First-principles data

* famatinite (Cu3SbS4): HSEsol (remark: doubtful) computed band gap 0.77 eV [lab value: band gap 0.74 eV (famatinite, 298 K)]
* Cs2Cd2BrCl5 (Cm): evGW0@r2SCAN computed band gap 5.65 eV
* Na2AgAuF4 (Pm): HSE06 (remark: doubtful) computed band gap 0.41 eV
* r-BS (R-3m): DD-r2SCANH computed band gap 3.18 eV [lab value: band gap 3.1 eV (rhombohedral layered r-BS, powder, 300 K, UV-visible absorption spectroscopy)]
* In2NP (P3m1), +1.5% biaxial strain in the (0001) plane: vdW-DF3-opt1 computed band gap 0.00 eV
* Sc4SbTe4 (C2/m), -1% uniaxial strain along [001]: HSE06 computed band gap 0.00 eV
* CaLaSe2 (R-3m): HSE12s+SOC computed band gap 0.00 eV
* Pb3MgGeTe5 (R3m): HSE06 computed band gap 0.97 eV
* Ca2Zn4S5Se (P3m1): GW (G0W0@r2SCAN) computed band gap 2.77 eV
* K2CN2 (dipotassium cyanamide) (C2/m): SCAN computed band gap 3.65 eV
* In2SnPb (I-4m2): LDA computed band gap 0.00 eV
* Ga4AlP3As2 (R3m): DD-r2SCANH computed band gap 2.13 eV
* Ti2W3 (R-3m): AM05 computed band gap 0.00 eV
* B20 rhenium monosilicide: vdW-DF3-opt2 computed band gap 0.00 eV [lab value: band gap 0 eV (FeSi type, a metal, no gap)]
* hawleyite (cadmium monosulfide), +1% uniaxial strain along [001], other dimensions held: rVV10 computed band gap 0.74 eV [lab value: unstrained CdS (sphalerite, F-43m): band gap 2.42 eV (298 K)]
* Zn2InAl3O8 (R-3m): evGW0@r2SCAN computed band gap 5.32 eV
* ZrPtS3Te (P3m1): r2SCAN+rVV10 computed band gap 0.00 eV
* GaVO4 (gallium orthovanadate) (P2/c): DD-r2SCANH+SOC computed band gap 3.10 eV
* CaPdAu4 (Amm2): HSE06 computed band gap 0.00 eV
* 10H-carborundum (P3m1), at 8 GPa: HSEsol computed band gap 2.85 eV [lab value: SiC (6H, P63mc) at ambient pressure: band gap 3.0 eV (298 K)]
* Ti3NbB4 (Cm): HSE06 computed band gap 0.00 eV
* AlGa4NPAs3 (Cm): evGW0@r2SCAN computed band gap 1.11 eV
* CsRbZn2Sb2 (P-3m1): HSE06 computed band gap 1.17 eV
* MgCd2SeTe2 (C2): PBEsol0+SOC computed band gap 1.69 eV
* Mg4Zn2S4TeSe (Cm): HSE06 computed band gap 3.53 eV
* BaCuAgSnS3Se (P1): PBEsol computed band gap 0.76 eV
* Ta2Nb4MoW5 (Cm): HSE06 computed band gap 0.00 eV
* CaZrF6 (calcium zirconium hexafluoride) (R-3), on the lattice of CaTiF6: HSE06 computed band gap 9.46 eV
* In2Ge2ScGaTe6 (C2): r2SCAN+rVV10 computed band gap 0.00 eV
* Hg3Zn4Se7 (R3), on the lattice of Cd3Zn4Se7: DD-PBE0 computed band gap 0.92 eV
* ordered Si0.5Sn0.5 (Pmm2): HISS computed band gap 1.11 eV
* Pb3Si2 (R-3m): HSEsol+SOC computed band gap 0.00 eV